Simulation summary

At the r2SCAN+rVV10 level, Pb<sub>3</sub>ZrO<sub>5</sub> (space group Pca2<sub>1</sub>) shows a formation energy of -2.07 eV per atom.

According to r2SCAN, orthorhombic TiNiSi (space group Pnma) has a shear modulus of 115 GPa and a Young's modulus of 286 GPa.

At the r2SCAN level, HfZr<sub>3</sub>N<sub>3</sub> (space group Pm-3m) (remark: the magnetic order is undecided) shows a net magnetic moment of 0.11 μB per atom.

At the r2SCAN level, Na<sub>2</sub>NiCoO<sub>4</sub> (space group C2/c) shows a density of 5.05 g/cm³, an energy above competing phases of 36 meV/atom and a cohesive energy of 4.32 eV/atom.

At the HSE06 level, zabuyelite (Li<sub>2</sub>CO<sub>3</sub>) shows a formation energy of -1.98 eV per atom. As measured, Li2CO3 (C2/c) has a formation enthalpy of -1215.9 kJ/mol (298 K).

At the r2SCAN+rVV10 level, Ag<sub>5</sub>S<sub>3</sub> (space group P-1) shows a net magnetic moment of 0.00 μB per atom.

At the r2SCAN level, Nb<sub>3</sub>Cr<sub>2</sub>In (space group P4<sub>2</sub>/mmc) (spin-restricted) shows a density of 8.39 g/cm³, a cohesive energy of 4.49 eV/atom and a states at Fermi level of 0.905 per eV per atom.

At the r2SCAN level, VZnC (space group C2/m) shows a calculated band gap of 0.00 eV.

According to r2SCAN+U, IrV<sub>2</sub>O<sub>5</sub> (space group Pm) (remark: the magnetic order is undecided) has a net magnetic moment of 0.05 μB per atom.

According to r2SCAN, YScAl<sub>2</sub>O<sub>6</sub> (space group Pmn2<sub>1</sub>) has a density of 4.83 g/cm³, an energy above competing phases of 37 meV/atom and a cohesive energy of 6.83 eV/atom.

According to r2SCAN, the ScBe<sub>4</sub>C<sub>2</sub>N(10-14) surface (space group R3m) has a surface energy of 1.38 J/m².

According to r2SCAN+rVV10, PdTa<sub>2</sub>O<sub>7</sub> (space group P2<sub>1</sub>2<sub>1</sub>2) has a density of 8.46 g/cm³, an energy above competing phases of 24 meV/atom and a cohesive energy of 6.43 eV/atom.

According to HSE06, SiS<sub>2</sub> (space group P4<sub>2</sub>/nmc) has a calculated least direct gap of 2.92 eV.

At the r2SCAN level, Mn<sub>11</sub>Pb<sub>2</sub>As<sub>6</sub> (space group P4mm) shows a formation energy of -0.28 eV per atom.

At the r2SCAN+U level, FeZrO<sub>4</sub> (space group P2<sub>1</sub>/c) shows a calculated least direct gap of 0.69 eV.

According to r2SCAN, alpha-AlPO<sub>4</sub> has a volume of 12.9 Å³ per atom. Experimentally, it has a volume of 12.86 Å³/atom (diffraction).

According to r2SCAN, Ba<sub>3</sub>SrSc<sub>2</sub>Os<sub>2</sub>O<sub>12</sub> (space group Pn-3m) has a gain of the lowest order found, collinear or not, over the try's own of 8.2 meV per magnetic atom, a gain of a non-collinear order with the crystal held of 3.9 meV per magnetic atom, an angle between the nearest spins that lie on no one line of 121 °, a gain of a non-collinear order over the lowest collinear one of 3.9 meV per magnetic atom, a gain of a non-coplanar order over the lowest flat or collinear one of 3.9 meV per magnetic atom and a lead of the lowest order, collinear or not, over parallel spins of 100 meV per magnetic atom.

According to r2SCAN+rVV10, LaWO<sub>5</sub> (space group P-1) has a density of 7.42 g/cm³, an energy above competing phases of 97 meV/atom and a cohesive energy of 6.60 eV/atom.

According to r2SCAN+rVV10, CoGa<sub>2</sub>S<sub>4</sub> (space group P-3m1) has a density of 3.93 g/cm³ and a cohesive energy of 4.04 eV/atom.

According to r2SCAN, Mn4AlSnGe (space group P6/mmm) has a net magnetic moment of 0.00 μB per atom.

At the r2SCAN level, Nb3MnC (space group P4/nmm, tetragonal) shows a density of 7.84 g/cm³, an energy above competing phases of 131 meV/atom, a cohesive energy of 6.26 eV/atom and a states at Fermi level of 0.67 per eV per atom.

According to r2SCAN, the WFeB(112) surface (space group Pnma) has a work function of 4.72 eV.

According to r2SCAN, Ta2Ni8Cu2Zn5Al3 (space group P-6m2) has a density of 8.91 g/cm³, an energy above competing phases of 71 meV/atom, a cohesive energy of 4.25 eV/atom and a states at Fermi level of 0.50 per eV per atom.

At the r2SCAN level, the RbNa<sub>2</sub>P(100) surface (space group Fm-3m) shows a surface energy of 0.30 J/m².

According to r2SCAN+U+rVV10, CuFeRh<sub>2</sub>O<sub>5</sub> (space group P6<sub>3</sub>/mmc) has a volume of 11.2 Å³ per atom.

At the r2SCAN+U+rVV10 level, (H<sub>3</sub>O)Fe<sub>2</sub>O(AsF<sub>6</sub>)<sub>4</sub>F (space group Pmn2<sub>1</sub>) shows a net magnetic moment of 0.00 μB per atom.

According to r2SCAN, InNbO<sub>3</sub> (space group P2<sub>1</sub>/c) (spin-restricted) has a formation energy of -2.33 eV per atom.

At the r2SCAN level, LaRh2Ga2 (space group P4/nmm) shows a volume of 18.9 Å³ per atom.

According to r2SCAN+U+rVV10, Bi<sub>2</sub>CuCoO<sub>6</sub> (space group P-1) (remark: the magnetic order is undecided) has a net magnetic moment of 0.00 μB per atom.

At the r2SCAN level, ZrCo<sub>2</sub>Ag (space group Pmma) shows a density of 8.53 g/cm³, an energy above competing phases of 114 meV/atom, a cohesive energy of 4.58 eV/atom and a states at Fermi level of 0.59 per eV per atom.

According to r2SCAN+rVV10, the NbFe<sub>2</sub>(110) surface (space group Fd-3m) has a surface energy of 3.02 J/m².

According to r2SCAN, AuScO (space group P4/nmm) has a formation energy of -2.31 eV per atom.